Computed values

Calculations on NbTaS3Se [P3m1] with rev-vdW-DF2 yield a lattice constant a of 3.354 Å and a lattice constant c of 12.17 Å.
With PBEsol, we obtain for GeSiCSn [P3m1] (with -3% equibiaxial strain parallel to (0001) in the ordered crystal's frame) a lattice constant a of 3.594 Å and a lattice constant c of 6.252 Å.
Calculations on Sn2CGe [P-4m2] with PBE yield a lattice constant a of 3.963 Å and a lattice constant c of 5.756 Å.
With PBEsol, we obtain for Cl substituting for S in a sheet of GeSSe (1 in 12) a lattice constant a of 3.495 Å, a height between the outermost atoms of 3.095 Å, a mean distance from the doped site to its 3 nearest neighbours of 2.674 Å and a change in area per atom of 0.703 %.
With r2SCAN, we obtain for Zn2CdMgS4 [Cm] a lattice constant a of 14.56 Å, a lattice constant b of 3.932 Å, a lattice constant c of 6.859 Å, a density of 3.785 g/cm³, a mean distance to the nearest neighbour of 2.376 Å and a β of the conventional cell of 117.8 °.
With PBEsol, we obtain for HgMg3S3Se [Pm] a lattice constant a of 6.625 Å, a lattice constant b of 4.107 Å and a lattice constant c of 7.071 Å.
Calculations on Cd substituting for In (next to 1 P and 3 Sb) in In2PSb [R3m] (7.14% Cd) with PBE yield a lattice constant a of 4.413 Å, a lattice constant c of 22.12 Å, a mean distance from the doped site to its 4 nearest neighbours of 2.723 Å and a change in volume per atom of -0.647 %.
Calculations on a bismuth atom occupying a tin lattice site (BiSn) in SnWSe4 [P-6m2] (on 1 of 4 sublattice sites) with PBE+D3(BJ) yield a lattice constant a of 3.469 Å, a lattice constant c of 13.02 Å, a mean distance from the doped site to its 6 nearest neighbours of 2.829 Å and a change in volume per atom of 1.259 %.
Experiment gives TiN (Fm-3m) a = 4.24 Å (fcc, bulk) and a density of 5.39 g/cm³. With PBEsol, we obtain for rock-salt titanium nitride a lattice constant a of 4.204 Å, a density of 5.531 g/cm³, a mean distance to the nearest neighbour of 2.102 Å and a shortest distance between two atoms of 2.102 Å.
Calculations on a copper atom occupying a manganese lattice site (CuMn) (site 2 of 2) in PtIrMn6 [P-6m2] (+1% equibiaxial strain parallel to (0001), Cu doping level 8.33%) with PBE (remark: doubtful) yield a lattice constant a of 5.250 Å.
With PBE, we obtain for ZrTi3Si4 [Pm] a lattice constant a of 5.099 Å, a lattice constant b of 3.687 Å and a lattice constant c of 6.673 Å.
Experimentally, Ag5Pb2O6 (P-31m) has a = 5.941, c = 6.435 Å (diffraction). Calculations on Ag5Pb2O6 [P-31m] with PBEsol yield a lattice constant a of 5.913 Å and a lattice constant c of 6.428 Å.
When Fe2As (P4/nmm) is measured, a = 3.627, c = 5.973 Å (Cu2Sb type). Calculations on tetragonal diiron arsenide [P4/nmm] with PBE yield a lattice constant a of 3.670 Å and a lattice constant c of 5.784 Å.
With r2SCAN, we obtain for a nitrogen atom occupying an oxygen lattice site (NO) (2-fold site) in Nb2SrPbO6 [Cmmm] (on 1 of 18 sublattice sites) a lattice constant a of 5.719 Å, a lattice constant b of 5.710 Å, a lattice constant c of 8.126 Å, a mean distance from the doped site to its 2 nearest neighbours of 2.037 Å and a change in volume per atom of -0.001 %.
Calculations on a 2D sheet of TiS3 (titanium trisulfide) with r2SCAN yield a lattice constant a of 3.416 Å, a lattice constant b of 5.038 Å and a height between the outermost atoms of 5.664 Å.
With PBEsol, we obtain for a zinc atom occupying an aluminum lattice site (ZnAl) in CuPt-ordered AlInP2 (on 1 of 7 sublattice sites) a lattice constant a of 3.990 Å, a lattice constant c of 19.75 Å, a mean distance from the doped site to its 4 nearest neighbours of 2.387 Å and a change in volume per atom of -0.488 %.
With PBEsol, we obtain for a lithium atom occupying a barium lattice site (LiBa) in cubic barium stannate (on 1 of 8 sublattice sites) a lattice constant a of 4.129 Å, a mean distance from the doped site to its 12 nearest neighbours of 2.873 Å and a change in volume per atom of -0.452 %.
Calculations on Te2GeO6 [P21/c] with PBEsol yield a lattice constant a of 5.246 Å, a lattice constant b of 6.888 Å, a lattice constant c of 8.932 Å and a β of the conventional cell of 124.4 °.
Calculations on a tellurium atom occupying an antimony lattice site (TeSb) in Al2AsSb [R3m] (on 1 of 7 sublattice sites) with PBE yield a lattice constant a of 4.235 Å, a lattice constant c of 20.78 Å, a mean distance from the doped site to its 4 nearest neighbours of 2.738 Å and a change in volume per atom of 0.271 %.
Calculations on P substituting for Te (6-fold site) in pilsenite (Bi4Te3) [R-3m] (16.7% P) with PBE+D3(BJ) yield a lattice constant a of 4.325 Å, a mean distance from the doped site to its 6 nearest neighbours of 2.942 Å and a change in volume per atom of -5.151 %.
Calculations on a zirconium atom occupying a niobium lattice site (ZrNb) in ilmenite lithium niobate (on 1 of 8 sublattice sites) with PBEsol yield a lattice constant a of 5.220 Å, a lattice constant c of 14.15 Å, a mean distance from the doped site to its 6 nearest neighbours of 2.094 Å and a change in volume per atom of 1.009 %.
With PBE, we obtain for Al2Mo4CN [P-3m1] a lattice constant a of 2.970 Å and a lattice constant c of 13.79 Å.
With r2SCAN, we obtain for Sb substituting for Sn (next to 2 S and 4 Se) in SnSSe [C2] (1 in 8) a lattice constant a of 12.95 Å, a lattice constant b of 7.558 Å, a lattice constant c of 7.582 Å, a mean distance from the doped site to its 6 nearest neighbours of 2.731 Å and a change in volume per atom of 0.265 %.
Calculations on a 2D sheet of PbSi3C3Sn with PBE yield a lattice constant a of 3.151 Å and a height between the outermost atoms of 10.70 Å.